V2F7 [Imma, orthorhombic] by r²SCAN+rVV10 -> calculated Eg 0.67 eV
Gd2PdAu [Fm-3m] by GGA-PBE -> maximum on-site magnetic moment 6.99 μB, magnetic polarization J 0.00 T, modulus of the electron spin polarization P(EF) 0.0 %, ferromagnetic stabilization energy relative to the lowest competing magnetic order -6 meV per magnetic atom
Na3AlP2 [Ibam, orthorhombic] by HSEsol -> calculated minimum direct band gap 2.34 eV, ρ_calc 1.99 g/cm3, ΔE vs. competing phases -64 meV/atom; vs measured: density 1.94 g/cm³ (orthorhombic, calculated from X-ray cell)
CoTeSe [P21/c, monoclinic] by r²SCAN -> total magnetic moment per atom 0.33 Bohr magnetons per atom
TlPrHgTe3 [Pnma, orthorhombic] by r²SCAN+rVV10 -> modulus of rigidity (G) 13 GPa, elastic modulus (E) 34 GPa
Li7N2F [P-3m1, trigonal] by r²SCAN -> formation enthalpy -0.95 eV per atom
RuBi4I2 [I4/m, tetragonal] by r²SCAN+rVV10 -> ρ_calc 8.25 g/cm3, ΔE vs. competing phases -23 meV/atom, crystal binding energy relative to isolated atoms 3.05 eV per atom
AgCr2Te3I [R-3m, rhombohedral] by r²SCAN -> total magnetic moment per atom 0.86 Bohr magnetons per atom
Co4Sb2O7 [P3m1, trigonal] by r²SCAN+U -> formation enthalpy -1.26 eV per atom
K3Au4Te4 [P-6m2, hexagonal] by r²SCAN -> total magnetic moment per atom 0.00 Bohr magnetons per atom
Ba2(SeO3)(SeO4) [Pmc21, orthorhombic] by r²SCANh -> atomic volume 17.0 Å3/atom
La2Au2ZnGe [Pmc21] by a learned potential, which relaxed it where DFT didn't -> MLIP equilibrium volume V0 22.55 Å3/atom, formation energy of the structure optimised solely with a machine-learnt potential -0.767 eV per atom, MLIP hull distance at the MLIP-optimized geometry 20 meV/atom
HgTa2O6 [R32] by r²SCAN -> ρ_calc 9.28 g/cm3, crystal binding energy relative to isolated atoms 6.18 eV per atom
CuScZrSe4 [Imma, orthorhombic] by GGA-PBE -> total magnetic moment per atom 0.00 Bohr magnetons per atom
CsCoCl3 [P63/mmc] by GGA-PBE -> atomic volume 28.2 Å3/atom; vs measured: volume 27.09 Å³/atom (diffraction)
KVAs [P4/nmm] by r²SCAN -> maximum on-site magnetic moment 2.50 μB, magnetic polarization J 0.47 T, modulus of the electron spin polarization P(EF) 100 %, ferromagnetic stabilization energy relative to the lowest competing magnetic order 0.0 meV per magnetic atom
C15 Laves phase BaPd2 [Fd-3m] by GGA-PBE -> total magnetic moment per atom 0.00 Bohr magnetons per atom
α-sodium aluminum dioxide [R-3m, rhombohedral] by r²SCAN -> high-frequency dielectric constant ε∞ (r2SCAN) 2.78
Li2MgPb [Fm-3m, cubic] by GGA-PBE -> formation enthalpy -0.26 eV per atom
MgNi4O5 [R-3m] by r²SCAN+U -> maximum on-site magnetic moment 1.68 μB, magnetic polarization J 0.00 T, ferromagnetic stabilization energy relative to the lowest competing magnetic order -83 meV per magnetic atom
Ba2ZnO2Cl2 [I4/mmm, tetragonal] by r²SCAN -> calculated minimum direct band gap 3.57 eV
Cs4Al3F13 [P4/mmm, tetragonal] by HSE -> calculated minimum direct band gap 8.11 eV
H2S3Cl3F3 [P1] by r²SCAN+D4 -> atomic volume 19.0 Å3/atom
NaAlMo2O8 (sodium aluminum molybdate) [P-3m1, trigonal] by r²SCAN -> formation enthalpy -2.40 eV per atom
Cu2HgHfTe4 [P-42m] by r²SCAN+D3 -> atomic volume 28.9 Å3/atom
Cs2TlSrBr5 [C2] by r²SCAN -> total magnetic moment per atom 0.00 Bohr magnetons per atom
RbCuBr3Cl [C2, monoclinic] by r²SCAN+rVV10 -> atomic volume 29.2 Å3/atom
CoMnS2 [Pmc21, orthorhombic] by r²SCAN -> total magnetic moment per atom 0.50 Bohr magnetons per atom
MnFePt2 [I4/mmm, tetragonal] by r²SCAN -> total magnetic moment per atom 0.14 Bohr magnetons per atom
AgScP2Se6 [P-31c, trigonal] by HSE -> calculated minimum direct band gap 2.57 eV
MgBe2P2 [P-3m1] by r²SCANh -> formation enthalpy -0.59 eV per atom
Ti3AlN [Pm-3m, cubic] by GGA-PBE -> atomic volume 14.1 Å3/atom